PET-OMAD-S+D3(BJ) (machine-learned potential) gives silyl chloride [Cmc21, orthorhombic] (pressure: 4 GPa) a mean atomic volume of 11.4 Å³/atom.
HSE predicts that VNi [P4/mmm] has a mean atomic volume of 11.5 Å³/atom.
GGA-PBEsol gives Si1 W1 [P4/nmm, tetragonal] a mean atomic volume of 13.9 Å³/atom.
r²SCAN predicts that Cd1 P4 Zn1 [Pc, monoclinic] has a mean atomic volume of 21.4 Å³/atom.
MS-B86bl predicts that Ag1 Au2 Zn1 [P4/mmm, tetragonal] (pressure: 9 GPa) has a mean atomic volume of 15.4 Å³/atom.
r²SCAN gives β-mercury(II) sulfide a mean atomic volume of 26.2 Å³/atom. Measurements on it find a volume of 25.05 Å³/atom (diffraction).
GGA-PBEsol predicts that chalcopyrite ZnSnN2 [I-42d] has a mean atomic volume of 13.4 Å³/atom.
r2SCAN+SOC gives MoTe2 [Pnnm] a mean atomic volume of 24.0 Å³/atom. Experiment gives MoTe2 (P63/mmc) a volume of 24.96 Å³/atom (diffraction).
PET-OMat-S (machine-learned potential) predicts that zinc germanium diarsenide [Pna21, orthorhombic] has a mean atomic volume of 23.6 Å³/atom. In experiments on ZnGeAs2 (I-42d), the volume is 22.40 Å³/atom (diffraction).
SG4 predicts that Au1 Sn1 Ti1 Zn1 [Pmmm, orthorhombic] has a mean atomic volume of 17.0 Å³/atom.
PET-MAD-S 1.6 (machine-learned potential) gives titanium disulphide [Pbcn, orthorhombic] a mean atomic volume of 18.9 Å³/atom. As measured, TiS2 (C2/m) has a volume of 39.12 Å³/atom (diffraction).
rev-vdW-DF2 gives orthorhombic lanthanum orthotantalate (uniaxially strained by -1% along [010]) a mean atomic volume of 13.5 Å³/atom. In the lab, unstrained LaTaO4 (Cmc21) shows a volume of 13.72 Å³/atom (diffraction).
r²SCAN predicts that Hg2 Se2 Te3 Zn3 [R3m, rhombohedral] has a mean atomic volume of 28.8 Å³/atom.
r²SCAN gives Hf4 Pd1 Pt1 [P4/mmm, tetragonal] (uniaxially strained by -2.4% along [001]) a mean atomic volume of 19.1 Å³/atom.
HSE12s predicts that Rh3 Si1 Y2 [R-3m, rhombohedral] has a mean atomic volume of 17.0 Å³/atom.
DFT-LDA predicts that C1 La2 Ni1 Zn1 [P4/mmm, tetragonal] has a mean atomic volume of 20.1 Å³/atom.